Calculated properties

Within PET-OMAD-S (machine-learned potential), AlScCuAgS4 [I-4, tetragonal] is found to have a volume of 20 Å³/atom.

Mg2CaS3 [C2/m, monoclinic] was studied in LDA, where its volume equals 18 Å³/atom.

Within SG4, argutite (germanium(IV) oxide) is found to have a volume of 9 Å³/atom. As measured, it has a volume of 9.23 Å³/atom (diffraction).

Within PBEsol, Sr5BaS2Se4 [Cm, monoclinic] is found to have a volume of 30 Å³/atom.

ordered Sn0.5Ge0.5 [C2/m, monoclinic] (under 6 GPa) was studied in PET-OMat-S (machine-learned potential), where its volume equals 27 Å³/atom.

Within HSE06+D3(BJ), PtSnS3Se [Cm, monoclinic] (uniaxially strained by +3% along [001]) is found to have a volume of 21 Å³/atom.

Mo2TiN [P4/nmm, tetragonal] was studied in PET-OMAD-S (machine-learned potential), where its volume equals 12 Å³/atom.

WMo2VC4 [Pmm2] was studied in PBEsol, where its volume equals 10 Å³/atom.

Within PBEsol, FeTi4 [I4/m, tetragonal] (+0.8% isotropic strain within the (001) plane) is found to have a volume of 15 Å³/atom.

Within LDA, AlGa2LuO6 [R-3, rhombohedral] is found to have a volume of 11 Å³/atom.

Mg3NiO4 [Pm-3m] (+1.5% uniaxial strain along [110]) was studied in rigid-ion Morse (force field), where its volume equals 10 Å³/atom.

CdBeO2 [I-42d, tetragonal] (uniaxially strained by -2% along [100]) was studied in MACE-MPA-0 (machine-learned potential), where its volume equals 11 Å³/atom.

Within PBEsol, Al4CuCoTa4 [Amm2, orthorhombic] is found to have a volume of 15 Å³/atom.

Within OFR2, Ti2ZrO [Cmmm, orthorhombic] is found to have a volume of 15 Å³/atom.

ordered GeS0.8Te0.2 [R-3m, rhombohedral] was studied in PBEsol, where its volume equals 20 Å³/atom.

D022 titanium trialuminide [I4/mmm, tetragonal] was studied in EAM (force field) (remark: doubtful: it relaxed to a cell whose proportions differ from the given one's by over 8%), where its volume equals 17 Å³/atom.

Zn2RuLa3 [P4/mmm, tetragonal] was studied in TPSS, where its volume equals 24 Å³/atom.

Within MACE-MPA-0+D3(BJ) (machine-learned potential), HgCdZnO3 [P1, triclinic] is found to have a volume of 15 Å³/atom.

SnGeSi [Cm, monoclinic] was studied in GFN1-xTB (tight binding), where its volume equals 26 Å³/atom.

Within PBEsol, Si4C3Ge [P-43m, cubic] (under 4 GPa) is found to have a volume of 12 Å³/atom.

Within r2SCAN, iridium(IV) oxide [P42/mnm, tetragonal] (uniaxially strained by +2% along [110]) is found to have a volume of 11 Å³/atom. In the lab, unstrained IrO2 (P42/mnm) shows a volume of 10.68 Å³/atom (diffraction).

AuLa2LiO2Te2 [P-4m2, tetragonal] (+1.5% isotropic strain within the (001) plane) was studied in r²SCAN+D3(BJ), where its volume equals 22 Å³/atom.

Si2N2O [Cmc21] (-0.8% biaxial strain in the (100) plane) was studied in PET-MAD-S 1.6 (machine-learned potential), where its volume equals 12 Å³/atom. Experiment gives unstrained Si2N2O (Cmc21) a volume of 11.82 Å³/atom (diffraction).

AlBa2Te4 [P21/m, monoclinic] was studied in PBEsol, where its volume equals 35 Å³/atom.